Within DFT-r2SCAN, orthorhombic In<sub>4</sub>NP<sub>2</sub>As [No. 38] is found to have a lattice constant a of 4.036 Å, a lattice constant b of 8.151 Å, a lattice constant c of 11.47 Å, a density of 5.369 g/cm³ and a mean distance to the nearest neighbour of 2.379 Å.
Within HSE06+D3, PbCl4 [I-42m] (at 1.5 GPa) is found to have a lattice constant a of 5.214 Å, a lattice constant c of 10.68 Å, a density of 3.992 g/cm³, a mean distance to the nearest neighbour of 2.371 Å, a shortest distance from Cl to its first shell of neighbours of 2.371 Å and a longest distance from Cl to its first shell of neighbours of 2.371 Å.
Within DFT-r2SCAN, tetragonal Mg<sub>2</sub>HfZn<sub>3</sub> [No. 123] is found to have a lattice constant a of 3.174 Å, a lattice constant c of 10.30 Å, a density of 6.773 g/cm³ and a mean distance to the nearest neighbour of 2.816 Å.
Within DFT-r2SCAN, orthorhombic Ba<sub>4</sub>SeTe<sub>3</sub> [No. 47] (-0.8% biaxial strain in the (001) plane) is found to have a lattice constant a of 4.873 Å, a lattice constant b of 6.919 Å, a lattice constant c of 9.917 Å, a density of 5.021 g/cm³, a mean distance to the nearest neighbour of 3.433 Å and a shortest distance from Te to its first shell of neighbours of 3.460 Å.
hexagonal MgTi<sub>4</sub>SnC<sub>2</sub> [No. 187] was studied in DFT-r2SCAN, where its lattice constant a equals 3.132 Å, its lattice constant c equals 14.31 Å, its density equals 4.897 g/cm³ and its mean distance to the nearest neighbour equals 2.353 Å.
Within DFT-r2SCAN, Ca3CoC4 [C2/m] (-0.5% biaxial strain in the (100) plane) is found to have a lattice constant a of 15.25 Å, a lattice constant b of 3.570 Å, a lattice constant c of 4.589 Å, a density of 3.103 g/cm³, a mean distance to the nearest neighbour of 1.835 Å and a shortest distance from Co to its first shell of neighbours of 1.800 Å.
Within DFT-r2SCAN, monoclinic TaNbW<sub>2</sub>B<sub>2</sub> [No. 6] is found to have a lattice constant a of 4.906 Å, a lattice constant b of 3.141 Å, a lattice constant c of 5.341 Å, a density of 13.39 g/cm³, a mean distance to the nearest neighbour of 2.179 Å and a mean distance from B to its 6 nearest neighbours of 2.209 Å.
Within DFT-HSE06, cubic Na<sub>4</sub>Br<sub>3</sub>I [No. 221] is found to have a lattice constant a of 6.137 Å, a density of 3.294 g/cm³, a mean distance to the nearest neighbour of 3.069 Å and a mean distance from Na to its 6 nearest neighbours of 3.069 Å.
Within DFT-r2SCAN, rhombohedral La<sub>6</sub>MoO<sub>12</sub> [No. 148] is found to have a lattice constant a of 10.29 Å, a lattice constant c of 9.939 Å, a density of 6.125 g/cm³, a mean distance to the nearest neighbour of 2.189 Å, a shortest distance from La to its first shell of neighbours of 2.329 Å and a longest distance from La to its first shell of neighbours of 2.761 Å.
Within DFT-r2SCAN, alpha-SrSiO3 [C2/c] (+1.2% biaxial strain in the (001) plane) is found to have a lattice constant a of 12.49 Å, a lattice constant b of 7.238 Å, a lattice constant c of 10.81 Å, a density of 3.597 g/cm³, a mean distance to the nearest neighbour of 1.787 Å and a shortest distance from Si to its first shell of neighbours of 1.591 Å. When SrSiO3 (C2/c) is measured, a = 12.305, b = 7.129, c = 10.861 Å (single crystal, single-crystal diffraction, on the paper's own axes). When unstrained SrSiO3 (monoclinic, C2/c) is measured, the density is 3.65 g/cm³.
rhombohedral Cs<sub>2</sub>AuI [No. 160] was studied in DFT-HSE06, where its lattice constant a equals 5.283 Å, its lattice constant c equals 27.58 Å, its density equals 4.407 g/cm³ and its mean distance to the nearest neighbour equals 3.784 Å.
Within DFT-r2SCAN, CaPtGa2Sn [Fmm2] (remark: doubtful: the k-mesh, or the interpolation on it, may be too coarse) is found to have a lattice constant a of 6.033 Å and a lattice constant b of 6.044 Å.
Within DFT-r2SCAN, tetragonal ZrNiSi [No. 139] is found to have a lattice constant a of 3.736 Å, a lattice constant c of 12.96 Å, a density of 6.536 g/cm³ and a mean distance to the nearest neighbour of 2.488 Å.
orthorhombic tin monoxide [No. 29] was studied in r²SCAN+rVV10, where its lattice constant a equals 5.342 Å, its lattice constant b equals 5.618 Å, its lattice constant c equals 5.069 Å, its density equals 5.883 g/cm³ and its mean distance to the nearest neighbour equals 2.102 Å. Experiment gives SnO (tP4, P4/nmm) a density of 6.45 g/cm³.
Within DFT-PBEsol, monoclinic Nb<sub>3</sub>V<sub>2</sub>Fe [No. 10] is found to have a lattice constant a of 4.367 Å, a lattice constant b of 3.079 Å, a lattice constant c of 6.904 Å, a density of 8.230 g/cm³, a mean distance to the nearest neighbour of 2.647 Å and a mean distance from Fe to its 8 nearest neighbours of 2.653 Å.
Within DFT-r2SCAN, rhombohedral AlB<sub>4</sub>P<sub>3</sub>As<sub>2</sub> [No. 160] (at 6 GPa) is found to have a lattice constant a of 3.345 Å, a lattice constant c of 41.89 Å, a density of 3.842 g/cm³, a mean distance to the nearest neighbour of 1.997 Å, a shortest distance from P to its first shell of neighbours of 1.934 Å and a longest distance from P to its first shell of neighbours of 2.024 Å.
Within DFT-r2SCAN, cubic HfSeTe [No. 216] is found to have a lattice constant a of 11.20 Å, a density of 7.287 g/cm³ and a mean distance to the nearest neighbour of 2.749 Å.
Within r²SCAN+D3(BJ), trigonal WMo<sub>2</sub>S<sub>5</sub>Te [No. 156] (+1% biaxial strain in the (0001) plane) is found to have a lattice constant a of 3.258 Å, a lattice constant c of 18.80 Å, a density of 6.379 g/cm³, a mean distance to the nearest neighbour of 2.448 Å, a shortest distance from Mo to its first shell of neighbours of 2.400 Å and a longest distance from Mo to its first shell of neighbours of 2.696 Å.
rhombohedral CdInAsS [No. 160] (+1.5% uniaxial strain along [0001]) was studied in DFT-HSE06, where its lattice constant a equals 4.237 Å, its lattice constant c equals 21.06 Å, its density equals 5.085 g/cm³, its mean distance to the nearest neighbour equals 2.580 Å, its shortest distance from As to its first shell of neighbours equals 2.605 Å and its longest distance from As to its first shell of neighbours equals 2.648 Å.
Within DFT-PBEsol, hcp sodium is found to have a lattice constant a of 3.705 Å, a lattice constant c of 6.103 Å, a density of 1.052 g/cm³, a mean distance to the nearest neighbour of 3.705 Å and a mean distance from Na to its 12 nearest neighbours of 3.716 Å. Experiment gives it a = 3.767, c = 6.154 Å (α, hP2, below 36 K) and a density of 1.009 g/cm³ (hcp, 5 K, X-ray).
tetragonal Ti<sub>5</sub>WZn<sub>2</sub> [No. 139] was studied in DFT-r2SCAN, where its lattice constant a equals 4.493 Å, its lattice constant c equals 12.65 Å, its density equals 7.201 g/cm³ and its mean distance to the nearest neighbour equals 2.744 Å.
Within DFT-r2SCAN, tetragonal Al<sub>4</sub>CN<sub>2</sub>O [No. 121] (at 3 GPa) is found to have a lattice constant a of 4.364 Å, a lattice constant c of 8.913 Å, a density of 3.208 g/cm³, a mean distance to the nearest neighbour of 1.896 Å, a shortest distance from O to its first shell of neighbours of 1.944 Å and a longest distance from O to its first shell of neighbours of 1.944 Å.
hexagonal SrPd<sub>5</sub> [No. 191] was studied in DFT-PBEsol, where its lattice constant a equals 5.362 Å, its lattice constant c equals 4.354 Å, its density equals 9.494 g/cm³ and its mean distance to the nearest neighbour equals 2.742 Å. In the lab, it shows a = 5.41, c = 4.42 Å (quoted from Pearson's handbooks) and a density of 9.266 g/cm³ (Cu5Ca type).
Within DFT-r2SCAN, cubic BaSr<sub>3</sub>O<sub>4</sub> [No. 221] (at 6 GPa) is found to have a lattice constant a of 5.173 Å, a density of 5.568 g/cm³, a mean distance to the nearest neighbour of 2.587 Å, a shortest distance from Sr to its first shell of neighbours of 2.587 Å, a longest distance from Sr to its first shell of neighbours of 2.587 Å and a change in volume of -5.808 %.